Computed values

SevenNet-l3i5 (machine-learned potential) predicts that CaBe2CS (P3m1) (+2.4% biaxial strain in the (0001) plane) has a volume per atom of 14 Å^3/atom. LDA gives rhombohedral zinc dichloride (R-3m) a volume per atom of 20 Å^3/atom. Experiment gives ZnCl2 (P21/c) a volume of 25.33 Å³/atom (diffraction). r²SCAN+D3(BJ) predicts that tetragonal LaBiAl2O6 (P42/mcm) (-3% biaxial strain in the (001) plane) has a volume per atom of 10 Å^3/atom. r²SCAN+rVV10 gives trigonal HgZn5Se3Te3 (P3m1) a volume per atom of 26 Å^3/atom. GGA-PBE gives tetragonal TiTaO4 (I-4m2) (+3% uniaxial strain along [100]) a volume per atom of 13 Å^3/atom. Tersoff (force field) predicts that rhombohedral ordered Ge0.2Si0.8 (R3m) (+2% uniaxial strain along [0001]) has a volume per atom of 21 Å^3/atom. PET-OMat-S (machine-learned potential) predicts that Hf3VAlSi3 (Pm) (+3.6% uniaxial strain along [010]) has a volume per atom of 17 Å^3/atom. GGA-PBE predicts that chalcopyrite silver gallium diselenide (I-42d) has a volume per atom of 26 Å^3/atom. As measured, it has a volume of 24.42 Å³/atom (diffraction). SevenNet-l3i5 (machine-learned potential) predicts that orthorhombic ZrVP (Pnma) (-1% biaxial strain in the (100) plane) has a volume per atom of 15 Å^3/atom. Measurements on unstrained ZrVP (Pnma) find a volume of 15.39 Å³/atom (diffraction). optB88-vdW predicts that orthorhombic CoFe (Amm2) has a volume per atom of 11 Å^3/atom. Experimentally, CoFe (Pm-3m) has a volume of 11.66 Å³/atom (diffraction). GGA-PBE predicts that TaNbSe8 (P422) (-0.75% biaxial strain in the (001) plane) has a volume per atom of 23 Å^3/atom. TPSS predicts that rhombohedral PbSnSeTe (R3m) has a volume per atom of 31 Å^3/atom. MACE-MPA-0 (machine-learned potential) gives tetragonal La3TiAl2O9 (P4/mmm) a volume per atom of 12 Å^3/atom. WC gives rhombohedral Ag3GaO3 (R32) a volume per atom of 14 Å^3/atom. LDA gives magnesite (magnesium carbonate) a volume per atom of 9 Å^3/atom. Experimentally, it has a volume of 9.31 Å³/atom (297 K, diffraction). PBE+U gives monoclinic Lu2NiSi4O12 (C2/m) a volume per atom of 12 Å^3/atom. GGA-PBEsol gives GeSi2O6 (C222) (-1% biaxial strain in the (100) plane) a volume per atom of 15 Å^3/atom. GGA-PBE gives monoclinic ordered Ge1.5Si1.5N4 (Cc) (+1.5% biaxial strain in the (001) plane) a volume per atom of 12 Å^3/atom. r²SCAN predicts that orthorhombic CsLuTi2O6 (Amm2) has a volume per atom of 13 Å^3/atom. LDA gives tetragonal lanthanum orthotantalate (P-4m2) a volume per atom of 12 Å^3/atom. Measurements on LaTaO4 (Cmc21) find a volume of 13.70 Å³/atom (diffraction). GFN1-xTB (tight binding) gives rhombohedral ordered Ga0.25Al0.75P0.75As0.25 (R3m) (+1% uniaxial strain along [0001]) a volume per atom of 22 Å^3/atom. GGA-PBEsol gives monoclinic zirconium oxide (C2/m) a volume per atom of 15 Å^3/atom. Measurements on ZrO2 (P21/c) find a volume of 11.88 Å³/atom (diffraction). r²SCAN gives monoclinic ordered Si0.5Ge0.125Sn0.375 (P2) (-2% biaxial strain in the (001) plane) a volume per atom of 25 Å^3/atom. MACE-MPA-0 (machine-learned potential) predicts that orthorhombic copper monoselenide (Cmcm) has a volume per atom of 20 Å^3/atom. When CuSe (P63/mmc) is measured, the volume is 19.31 Å³/atom (diffraction).